In experiments on AlN (P63mc) at ambient pressure, a = 3.11, c = 4.982 Å (fully relaxed) and the density is 3.3 g/cm³ (ceramic, AlN > 97%). When wurtzite AlN in P63mc (at 10 GPa) is calculated with PBEsol, the length of lattice vector a is 3.071 Å, the c-axis lattice parameter is 4.897 Å, the density is 3.405 g/cm^3, the avg. NN distance r_NN is 1.863 Å, the shortest bond length from Al to its first coordination sphere is 1.863 Å and the distance from aluminum to the furthest atom in its first coordination sphere is 1.876 Å.
When W2TaTi in P4mm is calculated with PBEsol, the cell volume per atom is 16.2 A^3/atom.
In experiments on In2Au (Fm-3m), the Debye temperature is 187 K (CaF2 type, calorimetric, from 1.4-4.2 K heat capacity, low-temperature calorimetry). When fluorite-type In2Au is calculated with PBEsol, the elastic stiffness constant C44 is 25.33 GPa, the Poisson's ratio (Hill) is 0.358, the speed of sound (longitudinal, polycrystalline) is 3.154 km s⁻¹, the shear sound speed (polycrystalline) is 1.484 km s⁻¹ and the elastic Debye temperature θ_D is 174.5 K.
We ran PBEsol on zincblende SiGe (at 1.5 GPa) and found that its cell volume per atom is 21.1 A^3/atom.
When AuCu3-type Pt3Y (+2% (001) biaxial strain, out-of-plane dimension fixed) is calculated with PBEsol, the electrical resistivity at 300 K is 16.8 micro-ohm cm.
We ran r2SCAN0 on TiPbO3 in P4mm ((001) in-plane biaxial strain of +1%) and found that its calculated minimum vertical band gap is 4.268 eV.
When ScH2 in Fm-3m (constrained to the LuH2 lattice) is calculated with PBEsol, the electronic DOS in a window of about ±0.2 eV centered on the Fermi energy is 0.273 states/eV per atom and the mean Fermi speed is 5.053 10⁵ m/s.
Measurements on K (Im-3m) at ambient pressure find a volume of 75.62 Å³/atom (diffraction). We ran r2SCAN+rVV10 on K in Im-3m (at 4 GPa) and found that its cell volume per atom is 46.6 A^3/atom.